[PBE] Co6CrGe6 (P6/mmm): cell volume per atom = 13.0 Å³/atom
[PBE] In₅AlN₆ (R3), (0001) in-plane biaxial strain of -2.4%: cell volume per atom = 14.5 Å³/atom
[MACE-MPA-0 (machine-learned potential)] PtIr₇Ge₇Si (Cm): heat of formation = -0.40 eV atom⁻¹
[r2SCAN] PtReS4 (P2/m): density of states within about 0.2 eV of the Fermi energy = 0.514 states/eV per atom
[PW91] Cu₂WS₂Se₂, sheet, -0.8% equibiaxial in-plane strain (remark: doubtful): electron affinity (EA) = 4.00 eV
[PBEsol] BaSrSi₄ (I-4m2): lattice constant a = 4.497 Å, unit cell dimension c = 13.92 Å, mass density = 3.979 g/cm3, ⟨dNN⟩ = 2.635 Å, shortest Si–neighbor distance in the first coordination shell = 2.310 Å, longest Si–X distance (X = first-shell neighbor) = 2.521 Å
[PBE] Rb₂FBr (P4/mbm), +1% [100] uniaxial strain, lateral dimensions fixed: ⟨dNN⟩ = 2.968 Å, shortest F–neighbor distance in the first coordination shell = 2.754 Å, longest F–X distance (X = first-shell neighbor) = 2.754 Å
[PBE] PbFe₂SnO₆ (R3): magnetization M = 0.00 Bohr magnetons per atom
[PBE+D3+U] orthorhombic ZnGeN2 (Pna21), +4.5% biaxial strain in the (001) plane: cell volume per atom = 11.9 Å³/atom [expt.: unstrained ZnGeN2 (Pna21): volume = 11.40 Å³/atom (diffraction)]
[HSE06] nickel dioxide (NiO₂), sheet, -1.5% equibiaxial in-plane strain (remark: doubtful: the step to a band edge, which was taken from another method's bands, may not hold here): calculated Eg^dir = 3.394 eV
[PBE] M'-yttrium tantalate, (001) in-plane biaxial strain of +0.8%: lattice constant a = 5.189 Å, b-axis lattice constant = 5.584 Å, unit cell dimension c = 5.308 Å, mass density = 7.255 g/cm3, ⟨dNN⟩ = 1.993 Å, shortest O–neighbor distance in the first coordination shell = 1.890 Å [expt.: YTaO4 (M' monoclinic, P2/c): density = 7.55 g/cm³ (lightly doped phosphor); YTaO4 (P2/c): a = 5.109, c = 5.296 Å (powder, synchrotron X-ray diffraction, on the paper's own axes)]
[PBEsol] Ga₃AlAs₄ (Cm), (001) in-plane biaxial strain of +0.5% (remark: without LO-TO splitting): highest optical phonon frequency at Γ = 354 cm-1
[PET-OMat-S (machine-learned potential)] SrNi5 (P6/mmm): lowest optical phonon frequency at Γ (imaginary shown as negative) = 96.74 cm-1
[PET-MAD-S 1.6+D3(BJ) (machine-learned potential)] MgSnO₂ (P4mm), external pressure of 4 GPa: cell volume per atom = 15.0 Å³/atom
[r2SCAN+D3(BJ)] tin monoxide (SnO) (Cmce), optimized starting from the Cmca phase: lattice constant a = 4.504 Å, b-axis lattice constant = 5.198 Å, unit cell dimension c = 12.17 Å, mass density = 6.283 g/cm3, ⟨dNN⟩ = 2.136 Å, minimum Sn–neighbor distance d_min = 2.136 Å [expt.: SnO (P4/nmm): density = 6.45 g/cm³ (given as specific gravity)]
[PBEsol] Ti₇IrSi₈ (Pm), (001) in-plane biaxial strain of -1%: density of states within about 0.4 eV of the Fermi energy = 0.493 states/eV per atom, E_strained − E_unstrained = 2.596 meV per atom, ⟨σ∥⟩ (tension positive) = -2.727 GPa
[TPSS] magnesium oxide (MgO) (Fm-3m), external pressure of 4.5 GPa: CBM effective mass = 0.37 m_0
[r2SCAN] C15 CaPd₂: cell volume per atom = 18.9 Å³/atom
[r2SCAN] In8P7As (Cm), -1% biaxial strain in the (010) plane: lattice constant a = 14.38 Å, b-axis lattice constant = 8.446 Å, unit cell dimension c = 7.189 Å, mass density = 4.884 g/cm3, ⟨dNN⟩ = 2.546 Å, shortest P–neighbor distance in the first coordination shell = 2.537 Å
[r2SCAN] CsCoPO₄ (P2₁): magnetization M = 0.00 Bohr magnetons per atom
[PET-OMat-S (machine-learned potential)] SrFeO2 (P4/mmm), +1.6% biaxial strain in the (001) plane: cell volume per atom = 14.7 Å³/atom [expt.: unstrained SrFeO2 (P4/mmm): volume = 13.84 Å³/atom (diffraction)]
[SCAN] sylvite (potassium chloride): reciprocal of the direction-averaged inverse hole effective mass = 1.699 m_0
[vdW-DF-cx] zinc silicon nitride (ZnSiN₂) (P3m1): cell volume per atom = 10.6 Å³/atom
[PBE0@PBE] Y₃CdAlS₇ (P6₃), (0001) in-plane biaxial strain of +0.75%: calculated band gap = 4.02 eV
[GFN1-xTB (tight binding)] Ge3Si (P-4m2), -3% biaxial strain in the (100) plane, other dimensions held: E_strained − E_unstrained = 24.82 meV per atom, ⟨σ∥⟩ (tension positive) = -5.910 GPa
[EAM (force field)] Co (Fm-3m): bulk modulus B = 176 GPa [expt.: bulk modulus = 182 GPa (300 K)]
[EAM (force field)] PtPdNi₄ (R-3m): lowest optical phonon frequency at Γ (imaginary shown as negative) = -80.28 cm-1
[PET-OMAD-S (machine-learned potential)] SnPbGe₂ (R3m) (remark: without LO-TO splitting): highest optical phonon frequency at Γ = 213 cm-1
[r2SCAN] TaSn₂ReS₈ (P2/m) (remark: doubtful: it includes the strain energy of another functional's geometry): heat of formation = -0.57 eV atom⁻¹
[PBE] HgZnS₂ (P3m1): lowest optical phonon frequency at Γ (imaginary shown as negative) = 40.06 cm-1
[rev-vdW-DF2] BP (P63/mmc): lattice constant a = 3.210 Å, unit cell dimension c = 7.097 Å, mass density = 2.191 g/cm3, ⟨dNN⟩ = 1.853 Å [expt.: BP (cubic, F-43m): density = 2.97 g/cm³ (theoretical density)]
[PBE] manganese silicon nitride (MnSiN₂) (Pna2₁), +3% shear deformation between [100] and [001]: magnetization M = 0.00 Bohr magnetons per atom